First-principles data

MnZnO2 in P3m1 was studied in MACE-MPA-0 (machine-learned potential) (remark: not the ground state), where its lowest optical phonon at the zone centre (negative if imaginary) equals 55.98 cm⁻¹.
Within HSE06, monoclinic Ti4N4SO in Cm is found to have a calculated smallest direct gap of 2.982 eV.
Ge3SiC2 in P3m1 (at 0.5 GPa) was studied in r2SCAN+rVV10, where its volume equals 15.2 Å³ per atom.
Within optB88-vdW, CuPt-ordered InP0.5As0.5 is found to have a volume of 28.3 Å³ per atom.
cubic PdSe2 was studied in TPSS, where its calculated band gap equals 0.00 eV. As measured, PdSe2 (orthorhombic, Pbca) has a band gap of 0.4 eV (polycrystal, thermal gap, p-type).
Al5GaN6 in P4/mmm (on the lattice of Al5InN6) was studied in LDA, where its calculated band gap equals 2.20 eV.
Within LDA, trigonal K3NaSe2O8 (uniaxial strain ∥ [1-100]: +3%, transverse dimensions constant) (remark: doubtful) is found to have a hole mass (harmonic mean over directions) of 4.659 m_e.
tetragonal BaSnHf2O6 in P4/mmm was studied in PBEsol (remark: doubtful), where its mean electron mass equals 0.83 electron masses.
Within PBE, Si8C7Ge in Pm is found to have a density of states within about 0.4 eV of the Fermi level of 0.088 states/eV per atom.
Within PET-MAD-S 1.6 (machine-learned potential), cubic Pb4C3Ge in P-43m (under uniaxial strain of +1.5% in the [110] direction) is found to have a volume of 22.1 Å³ per atom.
Within PBE+U, monoclinic CaV2GeO6 in Cc is found to have a lattice constant a of 10.44 Å, a lattice constant b of 8.966 Å, a lattice constant c of 5.543 Å and a β of the conventional cell of 104.1 °.
Within PBEsol, monoclinic TiPtSi2 in P21/m (+1.5% isotropic strain within the (001) plane) is found to have a longest distance from Ti to its first shell of neighbours of 2.985 Å and a strain normal to the (001) plane of -1.464 %.
trigonal InGa3Se2S2 in P3m1 (+2% isotropic strain within the (0001) plane) was studied in PET-OMat-S+D3(BJ) (machine-learned potential), where its volume equals 24.9 Å³ per atom.
Within HSE06@PBE, trigonal ordered Ge0.875Si0.125 in P3m1 is found to have a calculated smallest direct gap of 0.644 eV.
rhombohedral YAlO3 in R3m was studied in PBE+D3(BJ), where its volume equals 12.6 Å³ per atom. Experimentally, YAlO3 (P63/mmc) has a volume of 12.34 Å³/atom (diffraction).
Within PBEsol, rhombohedral Ni3Fe in R-3m is found to have a density of states within about 0.2 eV of the Fermi level of 1.182 states/eV per atom, a mean Fermi velocity of 2.741 10⁵ m/s, a spin polarisation near the Fermi level of -68.24 % and a largest spin moment on one atom of 2.451 μB. In experiments on Ni3Fe (phase not stated), the ordered moment is 2.91 μB (for Fe).